Within r2SCAN, silver tetrafluoroaurate in I4/mcm (+2% biaxial strain in the (001) plane) (remark: doubtful) is found to have a lattice constant c of 10.52 Å and a mean distance to the nearest neighbour of 2.050 Å. Experiment gives unstrained AgAuF4 (I4/mcm) a = 5.791, c = 10.817 Å (diffraction).